DFT results

PBE run on Be3Ti5Ta2N9 (R3m, no. 160) finished: net magnetic moment μ = 0.0 μB/atom
PBE run on Pt7Cu (Fm-3m) finished: net magnetic moment μ = 0.0 μB/atom
r²SCAN run on 2H-LiTaSe2 (P63/mmc) finished: net magnetic moment μ = 0.0 μB/atom
r²SCAN run on KCuSe (I4/m, no. 87) finished: net magnetic moment μ = 0.0 μB/atom
r²SCAN run on YMn3Co2 (Cmmm, no. 65) finished: net magnetic moment μ = 0.8 μB/atom
r²SCAN run on LiCu2SnS4 (I-42m, no. 121) finished: net magnetic moment μ = 0.0 μB/atom
r²SCAN run on cubic Laves phase GdRh2 finished: net magnetic moment μ = 2.3 μB/atom; vs measured: net moment 2.33 μB/atom (roughly, by magnetic measurements)
r2SCAN+rVV10 run on ytterbium dibromide (YbBr2) (Pnma, no. 62) finished: net magnetic moment μ = 0.0 μB/atom